Calculated properties

| Compound | Space group | Method | Remark | Result | experiment |
|---|---|---|---|---|---|
| Ba2YNbO6 | Fm-3m | GW (G0W0 from PBE) | - | calculated E$_{gap}$ 4.39 eV | band gap 3.8 eV (powder, diffuse reflectance) |
| AlNb | No. 65 | WC | doubtful | avg. Fermi velocity v$_{F}$ 5.429 10⁵ m/s | - |